Q: What does DFT-LDA give for 2H-SnS2 (P-3m1)?
A: The elastic constant C33 is 34.53 GPa, the elastic constant C44 is 15.20 GPa and the Poisson's ratio (Hill average) is 0.246.
Experimentally, it has a C33 of 39 GPa (2H (also labelled 1T), trigonal berndtite, single crystal, 295 K, rho*v_L^2 from time-domain Brillouin scattering velocity).

Q: What does GGA-PBE give for tetragonal Ba2SnZrO6 (#123)?
A: The elastic constant C33 is 276.0 GPa and the elastic constant C44 is 88.76 GPa.

Task: estimate the PBE+D3(BJ) result for hexagonal HfS2 (#186).
Answer: elastic constant C33 41.68 GPa and elastic constant C44 7.91 GPa

Q: What does GGA-PBE give for AlGaP2 (R3m)?
A: The elastic constant C33 is 162.9 GPa and the elastic constant C44 is 43.34 GPa.

Task: estimate the AM05 result for tetragonal HfO2 (#137).
Answer: elastic constant C33 335.2 GPa, elastic constant C44 24.26 GPa and Poisson's ratio (Hill average) 0.345
Experimentally, HfO2 (phase not stated) has a Poisson's ratio of 0.2.

Task: estimate the r²SCAN result for tetragonal ordered Ti0.5Zr0.5C (#123).
Answer: elastic constant C33 492.6 GPa, elastic constant C44 172.9 GPa, Poisson's ratio (Hill average) 0.203, longitudinal speed of sound in a polycrystal 9.043 km/s, transverse speed of sound in a polycrystal 5.521 km/s and elastic Debye temperature 799.2 K

Q: What does MS2 give for trigonal Se (#152)?
A: The elastic constant C33 is 74.13 GPa, the elastic constant C44 is 12.94 GPa and the Poisson's ratio (Hill average) is 0.249.
Experimentally, it has a C33 of 83.6 GPa (at room temperature, on a single crystal), a C44 of 18.3 GPa (at room temperature, on a single crystal) and a Poisson's ratio of 0.27 (from measured elastic constants, ultrasonic).

Q: What does GGA-PBE give for trigonal ordered Sc0.5Ga0.5N (#156) (lattice fixed to that of InGaN2)?
A: The elastic constant C33 is 198.9 GPa, the elastic constant C44 is 45.91 GPa, the Poisson's ratio (Hill average) is 0.287, the longitudinal speed of sound in a polycrystal is 6.807 km/s, the transverse speed of sound in a polycrystal is 3.722 km/s and the elastic Debye temperature is 513.9 K.

Q: What does rVV10 give for hexagonal MoHfS4 (#187)?
A: The elastic constant C33 is 51.65 GPa, the elastic constant C44 is 7.25 GPa and the Poisson's ratio (Hill average) is 0.301.

Task: estimate the GGA-PBE result for NiCu2Al3 (P-3m1).
Answer: elastic constant C33 266.9 GPa, elastic constant C44 47.56 GPa, Drude plasma energy (mean over directions) 6.560 eV, Drude plasma energy (in the basal plane) 6.675 eV, Drude plasma energy (along c) 6.322 eV and resistivity times mean free path, ρλ (mean over directions) 12.27 10⁻¹⁶ Ω m²

Q: What does GGA-PBE give for tetragonal Cd3STe2 (#119)?
A: The elastic constant C33 is 49.99 GPa, the elastic constant C44 is 18.85 GPa, the Poisson's ratio (Hill average) is 0.344, the longitudinal speed of sound in a polycrystal is 3.336 km/s, the transverse speed of sound in a polycrystal is 1.627 km/s and the elastic Debye temperature is 170.4 K.

Task: estimate the DFT-LDA result for rutile VO2 (P42/mnm).
Answer: elastic constant C33 456.8 GPa, elastic constant C44 141.8 GPa and Poisson's ratio (Hill average) 0.306

Task: estimate the DFT-LDA result for SrFCl (P4/nmm).
Answer: elastic constant C33 92.81 GPa, elastic constant C44 32.22 GPa, Poisson's ratio (Hill average) 0.294, longitudinal speed of sound in a polycrystal 4.964 km/s, transverse speed of sound in a polycrystal 2.680 km/s and elastic Debye temperature 337.4 K
Measurements on SrFCl (P4/nmm) find a C33 of 76.8 GPa (ultrasonic and Brillouin scattering) and a C44 of 28.7 GPa (ultrasonic and Brillouin scattering).

Task: estimate the GGA-PBE result for hexagonal WSiC2 (#186).
Answer: elastic constant C33 462.6 GPa and elastic constant C44 84.69 GPa

Task: estimate the GGA-PBEsol result for rhombohedral BaSnS2 (#166).
Answer: elastic constant C33 77.94 GPa, elastic constant C44 40.91 GPa, Poisson's ratio (Hill average) 0.288, longitudinal speed of sound in a polycrystal 4.310 km/s, transverse speed of sound in a polycrystal 2.353 km/s and elastic Debye temperature 256.8 K
When BaSnS2 (monoclinic, P21/c) is measured, the Debye temperature is 198 K (powder, calorimetric, heat capacity).

Task: estimate the PBE+D3(BJ) result for CuH (P63mc).
Answer: elastic constant C33 174.8 GPa, elastic constant C44 36.19 GPa, Poisson's ratio (Hill average) 0.373, longitudinal speed of sound in a polycrystal 5.011 km/s, transverse speed of sound in a polycrystal 2.255 km/s and elastic Debye temperature 382.8 K

Task: estimate the rev-vdW-DF2 result for ZnCl2 (R-3m).
Answer: elastic constant C33 28.36 GPa, elastic constant C44 6.19 GPa and Poisson's ratio (Hill average) 0.293

Task: estimate the DFT-LDA result for GaN (lattice fixed to that of AlN).
Answer: elastic constant C33 500.9 GPa, elastic constant C44 93.37 GPa, Poisson's ratio (Hill average) 0.339, longitudinal speed of sound in a polycrystal 8.064 km/s, transverse speed of sound in a polycrystal 3.981 km/s and elastic Debye temperature 614.5 K
In experiments on GaN (P63mc), the Poisson's ratio is 0.23 (biaxial strain, survey of literature data, x-ray lattice strain). In experiments on unstrained GaN (P63mc), the C33 is 398 GPa (single crystal, 300 K), the C44 is 105 GPa (single crystal, 300 K), the longitudinal speed of sound is 7.799 km/s (single crystal, average of measured single-crystal elastic constants), the transverse speed of sound is 4.444 km/s (single crystal, average of measured single-crystal elastic constants) and the Debye temperature is 600 K (298 K).

Q: What does r²SCAN give for trigonal CdZn2Te3 (#156)?
A: The elastic constant C33 is 88.11 GPa, the elastic constant C44 is 17.84 GPa, the Poisson's ratio (Hill average) is 0.305, the longitudinal speed of sound in a polycrystal is 3.594 km/s, the transverse speed of sound in a polycrystal is 1.903 km/s and the elastic Debye temperature is 202.8 K.

Q: What does GGA-PBE give for tetragonal HfTaC2 (#123)?
A: The elastic constant C33 is 638.5 GPa, the elastic constant C44 is 186.8 GPa, the Poisson's ratio (Hill average) is 0.202, the longitudinal speed of sound in a polycrystal is 6.465 km/s, the transverse speed of sound in a polycrystal is 3.952 km/s and the elastic Debye temperature is 570.5 K.

Q: What does GFN1-xTB (tight binding) give for 3R-MoSSe (remark: doubtful: it relaxed to a cell whose proportions differ from the given one's by over 8%)?
A: The elastic constant C33 is 80.37 GPa, the elastic constant C44 is 11.66 GPa and the Poisson's ratio (Hill average) is 0.262.

Task: estimate the GGA-PBEsol result for rhombohedral YAlO3 (#160).
Answer: elastic constant C33 300.5 GPa, elastic constant C44 113.6 GPa, Poisson's ratio (Hill average) 0.309, longitudinal speed of sound in a polycrystal 7.869 km/s, transverse speed of sound in a polycrystal 4.140 km/s and elastic Debye temperature 606.9 K
Experiment gives YAlO3 (Pnma) a longitudinal speed of sound of 8.127 km/s (isotropic value from measured K). Experiment gives YAlO3 (perovskite structure, Pnma) a transverse speed of sound of 4.57 km/s (polycrystal).

Task: estimate the GFN1-xTB (tight binding) result for trigonal ordered Sn0.25Si0.75C (#156).
Answer: elastic constant C33 416.4 GPa and elastic constant C44 87.95 GPa

Task: estimate the GGA-PBE result for hexagonal BaCaZn2Ge2 (#187).
Answer: elastic constant C33 66.01 GPa and elastic constant C44 21.94 GPa

Q: What does DFT-LDA give for hexagonal ScBi2AlO6 (#187)?
A: The elastic constant C33 is 242.0 GPa, the elastic constant C44 is 84.77 GPa, the Poisson's ratio (Hill average) is 0.355, the longitudinal speed of sound in a polycrystal is 5.652 km/s, the transverse speed of sound in a polycrystal is 2.677 km/s and the elastic Debye temperature is 377.3 K.

Task: estimate the optB88-vdW result for hexagonal TiS2 (#186).
Answer: elastic constant C33 47.22 GPa and elastic constant C44 7.46 GPa

Q: What does GGA-PBE give for wurtzite MgO (#186)?
A: The elastic constant C33 is 130.4 GPa, the elastic constant C44 is 58.64 GPa, the Poisson's ratio (Hill average) is 0.317, the longitudinal speed of sound in a polycrystal is 8.052 km/s, the transverse speed of sound in a polycrystal is 4.171 km/s and the elastic Debye temperature is 604.7 K.
In experiments on MgO (Fm-3m), the Debye temperature is 942 K (298 K, from elastic constants, sound velocities). In experiments on MgO (rock salt, Fm-3m), the Poisson's ratio is 0.183 (300 K, Hill average from single-crystal constants, ultrasonic pulse), the longitudinal speed of sound is 9.67 km/s (300 K, Hill average of single-crystal constants, ultrasonic pulse) and the transverse speed of sound is 6.049 km/s (300 K, Hill average from single-crystal constants, ultrasonic pulse).

Task: estimate the GGA-PBE result for tetragonal Sc2GaN3 (#139).
Answer: elastic constant C33 328.6 GPa, elastic constant C44 150.5 GPa, Poisson's ratio (Hill average) 0.219, longitudinal speed of sound in a polycrystal 8.587 km/s, transverse speed of sound in a polycrystal 5.150 km/s and elastic Debye temperature 761.2 K

Q: What does rev-vdW-DF2 give for hexagonal CrTaS4 (#187)?
A: The elastic constant C33 is 55.95 GPa, the elastic constant C44 is 11.03 GPa and the Poisson's ratio (Hill average) is 0.260.

Q: What does GGA-PBE give for Cd2SeTe (P-4m2)?
A: The elastic constant C33 is 50.12 GPa, the elastic constant C44 is 18.67 GPa, the Poisson's ratio (Hill average) is 0.347, the longitudinal speed of sound in a polycrystal is 3.274 km/s, the transverse speed of sound in a polycrystal is 1.584 km/s and the elastic Debye temperature is 165.1 K.

Q: What does GGA-PBEsol give for trigonal S (#154)?
A: The elastic constant C33 is 120.3 GPa, the elastic constant C44 is 7.25 GPa and the Poisson's ratio (Hill average) is 0.255.
In the lab, S (amorphous, glassy) shows a Poisson's ratio of 0.379 (273 K).

Q: What does GGA-PBEsol give for tetragonal ordered PbCl0.4Br1.6 (#85)?
A: The elastic constant C33 is 36.53 GPa, the elastic constant C44 is 12.08 GPa, the Poisson's ratio (Hill average) is 0.323, the longitudinal speed of sound in a polycrystal is 2.783 km/s, the transverse speed of sound in a polycrystal is 1.424 km/s and the elastic Debye temperature is 154.0 K.